Formula, Space group, System, Theory, Result, experiment
tetragonal Mn₂FeGa₃, "P4/mmm, tetragonal", -, r²SCAN, net magnetization 0.00 Bohr magnetons per atom, -
orthorhombic In₅P₃S₃, "Pmm2, orthorhombic", -, derived from G0W0 from HSE06, one-shot GW bandgap correction ΔEg on top of HSE06 0.31 eV, -
monoclinic Na₃FeO₃, "P2₁/c, monoclinic", -, r²SCAN, net magnetization 0.00 Bohr magnetons per atom, -
P4O3S6, P21/m, -, r2SCAN+D4, shear modulus G 7 GPa; Young's modulus 18 GPa, -
alpha-As₄S₄, -, -, r2SCAN+rVV10, bulk elastic modulus 14 GPa, "bulk modulus = 10.5 GPa (single crystal, hydrostatic single-crystal X-ray diffraction to 5.4 GPa)"
orthorhombic SrCaMgAs₂, "Cmc2₁, orthorhombic", -, r2SCAN+rVV10, density ρ 3.81 g/cm³; energy relative to competing phases -23 meV per atom; cohesive energy 3.72 eV/atom, -
tetragonal Nb₇V, "I4/mmm, tetragonal", -, r²SCAN, highest magnetic moment on any atom 1.55 Bohr magnetons; μ0M 0.00 T; absolute DOS spin polarization at EF 0.00 %; energy gain of the FM state over the most stable alternative spin configuration -22 meV per magnetic atom, -
monoclinic KTlS, "P2₁/m, monoclinic", -, r2SCAN+rVV10, net magnetization 0.00 Bohr magnetons per atom, -
monoclinic TiTe₃, "P2₁/m, monoclinic", -, optB86b-vdW, net magnetization 0.00 Bohr magnetons per atom, -
monoclinic Na₂La₂PtO₆, "C2, monoclinic", -, HSE, calculated minimum vertical gap between the valence and conduction bands 3.84 eV, -
monoclinic Y₃Zr₂N₄, "C2/m, monoclinic", -, r²SCAN, ΔHf -1.73 eV/atom, -
strontianite (SrCO3), Pnma, -, the RPA on formation and cohesion (on r2SCAN's orbitals), RPA cohesive energy 5.67 eV/atom; ΔEf^RPA -2.47 eV/atom, formation enthalpy = -291.4 kcal/mol (strontianite)
tetragonal CaFe₂As₂ (001) surface, "I4/mmm, tetragonal", -, r²SCAN, surface energy σ 0.61 J/m², -
MAB phase Mn₂AlB₂, "Cmmm, orthorhombic", transition: Néel, r²SCAN, energy of the spin-disordered state relative to the magnetically ordered state 141 meV per spin; ratio of spin-disordered to spin-ordered local moment magnitude 91 %; change in pressure from ordered to disordered local moments -1.6 GPa, -
Mg3HgTe4, P-43m, -, DD-RSH-CAM with spin-orbit coupling, calculated band gap 2.23 eV, -
orthorhombic K₃AuSn₄, "Pmmn, orthorhombic", -, r²SCAN, net magnetization 0.00 Bohr magnetons per atom, -
kesterite Cu₂ZnGeS₄, -, -, r2SCAN+rVV10, density ρ 4.46 g/cm³; energy relative to competing phases -7 meV per atom; cohesive energy 3.86 eV/atom, "Cu2ZnGeS4 (orthorhombic wurtz-stannite, Pmn21): density = 4.35 g/cm³ (calculated from X-ray cell)"
tetragonal Zr₄MnCu, "I422, tetragonal", -, r²SCAN, highest magnetic moment on any atom 3.23 Bohr magnetons; μ0M 0.00 T; absolute DOS spin polarization at EF 0.00 %; energy gain of the FM state over the most stable alternative spin configuration -22 meV per magnetic atom, -
cubic antiperovskite Ca₃PN, -, -, AFQMC on the volume (with the RPA's size correction and r2SCAN's curve), bulk modulus K calculated with AFQMC 66.1 GPa; volume from auxiliary-field quantum Monte Carlo 20.95 A^3/atom, volume = 21.16 Å³/atom (diffraction)
trigonal Co₂Ga₂Ge, "P3̄m1, trigonal", -, r²SCAN, shear modulus G 82 GPa; Young's modulus 210 GPa, -
hexagonal Ni₆Ge₂B, "P6̄2m, hexagonal", -, the RPA on formation and cohesion (on r2SCAN's orbitals), RPA cohesive energy 4.59 eV/atom; ΔEf^RPA -0.27 eV/atom, -
triclinic NaCaP₃O₉, "P1̄, triclinic", -, r2SCAN+rVV10, net magnetization 0.00 Bohr magnetons per atom, -
hexagonal Mn₂V₃O₈, "P6₃, hexagonal", -, HSE, net magnetization 0.00 Bohr magnetons per atom, -
cubic SrCa₃O₄, "Pm3̄m, cubic", -, derived from diffusion Monte Carlo on cohesion (with LDA's fixed nodes) and from the RPA on formation and cohesion (on r2SCAN's orbitals), RPA underbinding in the cohesive energy 0.24 eV/atom, -